crystal & symmetry & case & functional & remark & result & experiment \\
\hline
Hf2ZrIr6Pt3 & C2/m, #12 & +1.5% (001) biaxial strain, out-of-plane dimension fixed & r²SCAN & - & wavenumber of the lowest-lying optical phonon at the Brillouin zone centre (negative if imaginary) 83.65 cm⁻¹ & - \\
MgNiO2 & Pmmm, #47 & ε_[001] = -4.5%, uniaxial & PBEsol+U & - & total magnetic moment per atom 0.0 Bohr magnetons per atom & - \\
HgTe & F-43m & -0.5% uniaxial strain along [110] & PET-MAD-S 1.6 (machine-learned potential) & - & V/N 36 A^3/atom & unstrained HgTe (F-43m): volume 33.70 Å³/atom (diffraction) \\
stannite Cu2CdSiTe4 & I-42m & -3% uniaxial strain along [100], other dimensions held & PET-MAD-S 1.6 (machine-learned potential) & without LO-TO splitting & highest optical phonon frequency at Γ 359 cm⁻¹ & - \\
Cs2Mg3SiAs4 & C222, #21 & - & PET-OMat-S (machine-learned potential) & - & bulk modulus 23 GPa & - \\
TaCr7 & I4/mmm, #139 & - & r²SCAN & - & D(E) averaged from about 0.2 eV below to about 0.2 eV above E_F 0.563 states/eV per atom & - \\
AuNiS2 & R-3m, #166 & - & GGA-PBEsol & - & mass per unit volume 7.938 g/cm³; average nearest-neighbor distance ⟨d_NN⟩ 2.265 Å; lattice parameter a 3.336 Å; cell length c 20.82 Å; mean bond length between the Ni site and its 6 nearest neighbours 2.254 Å & - \\
ZrRu3B & Pm-3m & - & HISS+SOC & - & V/N 13 A^3/atom & - \\
TiRuCoGa & F-43m, #216 & external pressure of 2 GPa & rSCAN & - & D(E) averaged from about 0.2 eV below to about 0.2 eV above E_F 0.115 states/eV per atom & - \\
RhPt2Sn & P4/mmm, #123 & - & optB88-vdW & - & D(E) averaged from about 0.2 eV below to about 0.2 eV above E_F 0.703 states/eV per atom; mean carrier speed at the Fermi energy 2.814 10⁵ m/s & - \\
Nb8AsP7 & Cmm2, #35 & under biaxial strain of +0.8% in the (010) plane & r²SCAN & - & lattice parameter a 6.755 Å; cell length b 6.679 Å; cell length c 11.57 Å; mass per unit volume 6.583 g/cm³; average nearest-neighbor distance ⟨d_NN⟩ 2.551 Å; min. P–1NN distance 2.543 Å & - \\
wurtzite boron arsenide & - & - & AFQMC & - & cohesive energy of the solid 4.626 eV atom⁻¹ & - \\
Gd2MnFe2 & Immm, #71 & - & GGA-PBEsol & without LO-TO splitting & highest optical phonon frequency at Γ 229 cm⁻¹ & - \\
RbAlC2O6 & R-3, #148 & - & r²SCAN & - & lattice parameter a 4.715 Å; cell length c 18.98 Å; mass per unit volume 3.168 g/cm³; average nearest-neighbor distance ⟨d_NN⟩ 1.502 Å & - \\
In3ScAl2Sb6 & Pmm2, #25 & - & r²SCAN & - & wavenumber of the lowest-lying optical phonon at the Brillouin zone centre (negative if imaginary) 30.68 cm⁻¹ & - \\
FrGaS2 & C2/c, #15 & - & r²SCAN & - & calculated bandgap 3.5 eV & - \\